{"formula": "MgCdSi", "sg": "P1", "xc": "DFT (r2SCAN)", "volume [Å³ per atom]": 21.3}
{"formula": "orthorhombic Pd2TiO6", "sg": "#65", "case": "(110) face", "xc": "DFT (r2SCAN)", "surface energy [J/m²]": 1.40}
{"formula": "Cs3SiTe3", "sg": "C2/m", "xc": "DFT (r2SCAN)", "energy of formation [eV per atom]": -1.02}
{"formula": "triclinic MoS3", "sg": "#1", "xc": "r²SCAN+rVV10", "energy of formation [eV per atom]": -0.73, "experiment": "MoS3 (phase not stated): formation enthalpy -61.2 kcal/mol (298 K)"}
{"formula": "tetragonal NiPd5In2", "sg": "#123", "xc": "DFT (r2SCAN)", "shear modulus [GPa]": 53, "Young's modulus [GPa]": 143}
{"formula": "orthorhombic CuSiO3", "sg": "#51", "xc": "hybrid DFT (HSE06)", "volume [Å³ per atom]": 12.7, "experiment": "CuSiO3 (R-3): volume 15.50 Å³/atom (diffraction)"}
{"formula": "cubic LiMgIrH6", "sg": "#216", "xc": "DFT (r2SCAN)", "net moment [μB per atom]": 0.00}
{"formula": "monoclinic La3InO6", "sg": "#14", "xc": "DFT (r2SCAN)", "density [g/cm³]": 6.66, "energy above competing phases [meV/atom]": 73, "cohesive energy [eV/atom]": 6.28}